Simulation summary

compound, symmetry, measured, theory, volume [A^3/atom]
Pt5Cd3, "P4/mmm, #123", -, BEEF-vdW, 17.4
Pb4Zr3TiO12, "Pm, #6", -, HSE06 hybrid DFT, 14.1
HfZr3I4F12, "C2/m, #12", -, r2SCAN meta-GGA, 21.6
ScTi3C3N, "P4/nmm, #129", -, r2SCAN meta-GGA, 10.4
HgBe7Te8, "P-42m, #111", -, r2SCAN meta-GGA, 24.1
K2Na2TlHg2VS8, P222, -, r2SCAN+rVV10, 25.9
pyrochlore Y2Pt2O7, -, -, r2SCAN+rVV10, 11.9
Sr16Bi8AuSc7O48, P-1, -, r2SCANh, 13.8
CoB, "Pnma, #62", volume = 7.86 Å³/atom (diffraction), r2SCAN meta-GGA, 7.5
γ-CuMoO4, P-1, volume = 12.68 Å³/atom (diffraction), r2SCAN+U, 12.8
Zr2N2Po, "P42/nmc, #137", -, r2SCANh, 20.2
Na2DyReO6, P21/c, -, r2SCAN meta-GGA, 12.5
NbTeSeI2, "P-1, #2", -, r2SCAN+D4, 32.0
NaBiTeSe, "R3m, #160", -, r2SCAN+rVV10, 29.2
LuIn3O6, "Ia-3, #206", -, r2SCAN meta-GGA, 13.4
Sc4Zr5C8, P-3m1, -, r2SCAN meta-GGA, 14.1